First-principles data

Compound; Symmetry; System; Functional; Calculated band gap [eV]; lab value
trigonal AgGaP2Se6; P-31c; sheet, number of layers: 1; r2SCAN+D3(BJ); 1.31; bulk AgGaP2Se6 (α, orthorhombic, Pbca): band gap = 2.6 eV
Zr3As2; -; (001) film, ~10 Å thick, outermost Zr replaced by Hf; HSE; 0.00; -
trigonal Pd2NiSb6; P-31m; (11-20) facet, 13.2 Å thick layer; r2SCAN+rVV10; 0.00; -
LaIr2Al2; -; (100) film, thickness ≈ 8 Å, indices referred to the ordered cell; HISS; 0.00; -
monoclinic Ba2PdPH; P21/m; (010) facet, 4.4 Å thick layer; HSE; 1.99; -
La3CuO6; P2/m; -; HSE; 2.36; -
orthorhombic TlHgCl3; Pnma; (001) facet, 13.9 Å thick layer; GGA-PBEsol; 2.74; bulk TlHgCl3 (Pnma): band gap = 2.74 eV (single crystal, 292 K, optical absorption edge)
orthorhombic CaMgIn; Pnma; (100) facet, 7.7 Å thick layer; SCAN+rVV10; 0.00; -